First-principles data

The (10-10) surface of rhombohedral silver lithium chloride AgLiCl2 [R-3m] (5.4-Å-thick slab) was studied in DFT-PBE, where its EA equals 3.49 eV. Within DFT-r2SCAN, the (0001) surface of geikielite (MgTiO3) [R-3] (18.7 Å film) is found to have an EA of 1.62 eV. Measurements on the (110) surface of ZnS (F-43m) find an electron affinity of 3.8 eV ((110) face, photoemission ionisation energy minus band gap). The (1 1 0) surface of sphalerite (zinc sulfide) (15.1-Å-thick slab) was studied in PBE0@PBE, where its EA equals 2.98 eV. The (11-20) surface of rhombohedral PbCdSSe [R3m] (10.4-Å-thick slab) was studied in r2SCAN+rVV10, where its EA equals 3.51 eV. Within DFT (LDA), the (11-20) surface of ScGaN2 [R-3m] (9.3 Å film) is found to have an EA of 3.22 eV. The (0 1 0) surface of monoclinic Te2GeO6 [P21/c] (13.8-Å-thick slab) was studied in DFT-r2SCAN, where its EA equals 4.06 eV. Within DFT-PBE, the (11-20) surface of rhombohedral SnCdSeTe [R3m] (6.5-Å-thick slab) is found to have an EA of 3.55 eV. Within DFT-PBE, the (11-20) surface of rhombohedral gallium aluminum oxide GaAlO3 [R3c] (9.8-Å-thick slab) is found to have an EA of 4.87 eV. Within r2SCAN+rVV10, a 2D form of rhombohedral PbSb2Te4 [R-3m] (2 ML) is found to have an EA of 4.29 eV. Within DFT (LDA), the (10-10) surface of rhombohedral ordered Sc0.5Al0.5N [R-3m] (4.3-Å-thick slab) is found to have an EA of 3.61 eV. Experiment gives TiO2 (rutile, P42/mnm) an electron affinity of 4 eV. Within WC, the (0 0 1) surface of orthorhombic TiO2 (titanium dioxide) [Pnma] (13.5-Å-thick slab) is found to have an EA of 3.80 eV. Experimentally, InSe (layered, R3m) has an electron affinity of 4.45 eV (few layers). A 2D form of gamma-indium monoselenide (3 ML) was studied in rev-vdW-DF2, where its EA equals 4.99 eV. Within DFT-HSE06, a 2D form of monoclinic BiSbSeTe2 [P2/m] (2 ML) is found to have an EA of 4.36 eV. Within DFT-HSE06, the (1 0 0) surface of tetragonal strontium hafnium zirconium oxide Sr2HfZrO6 [I4/m] (8.6-Å-thick slab) is found to have an EA of 1.77 eV. Within DFT-PBEsol, the (11-20) surface of rhombohedral ordered Sc0.75Al0.25N [R-3m] (6.2-Å-thick slab) is found to have an EA of 2.68 eV. The (1 0 0) surface of gamma-TaNO (12.4-Å-thick slab) was studied in RPBE, where its EA equals 4.66 eV. The (10-10) surface of 4H-germanium (d_slab = 13.9 Å, hydrogen termination) was studied in r2SCAN+D3(BJ), where its EA equals 3.55 eV. Within DFT-r2SCAN, the (0 1 0) surface of monoclinic cadmium mercury zinc sulfide CdHgZn2S4 [Cm] (5.9-Å-thick slab) is found to have an EA of 3.83 eV. Within DFT-r2SCAN, the (0 1 0) surface of monoclinic GaAl3PAs3 [Cm] (6.0-Å-thick slab) is found to have an EA of 4.99 eV. Within rSCAN, a slab model of the (001) surface of CsI (cesium iodide) (about 12 Å thick, with potassium in place of the outermost cesium) is found to have an EA of 1.90 eV. A 2D form of Sn2PtSSe5 was studied in DFT-r2SCAN (remark: doubtful), where its EA equals 4.74 eV. Within DFT-PBE, the (11-20) surface of trigonal LaYO3 (lanthanum yttrium oxide) [P3m1] (5.7-Å-thick slab) is found to have an EA of 1.24 eV. Within DFT-PBEsol, the (11-20) surface of trigonal InGaNSb [P3m1] (7.7-Å-thick slab) is found to have an EA of 4.37 eV. A 2D form of GeS (germanium monosulfide) was studied in DFT-HSE06, where its EA equals 2.89 eV.